Simulation summary

Calculations on O2RbRh in R-3m with DFT (LDA) yield an average volume per atom of 12.8 A^3/atom.
Calculations on Li in Im-3m (-1.2% uniaxial strain along [001]) with DFT-PBEsol yield an average volume per atom of 20.3 A^3/atom. As measured, unstrained Li (Im-3m) has a volume of 21.63 Å³/atom (293 K, diffraction).
Calculations on tetragonal silver gallium disulfide (-0.75% uniaxial strain along [001]) with WC yield an average volume per atom of 21.2 A^3/atom. Measurements on unstrained AgGaS2 (I-42d) find a volume of 21.30 Å³/atom (diffraction).
With PET-OMat-S (machine-learned potential), we obtain for Co2Nb in Fd-3m an average volume per atom of 12.6 A^3/atom. When it is measured, the volume is 12.95 Å³/atom (diffraction).